| Compound | Symmetry | Theory | Result | experiment |
|---|---|---|---|---|
| tetragonal anhydrous lithium hydroxide (LiOH) | P4/nmm, #129 | rVV10 | lattice constant a 3.529 Å; lattice constant c 4.243 Å | a = 3.557, c = 4.349 Å (tetragonal) |
| caesium silver antimony chloride double perovskite | - | r2SCAN | lattice constant a 10.710 Å | a = 10.664 Å (single crystal, 213 K, single-crystal X-ray diffraction) |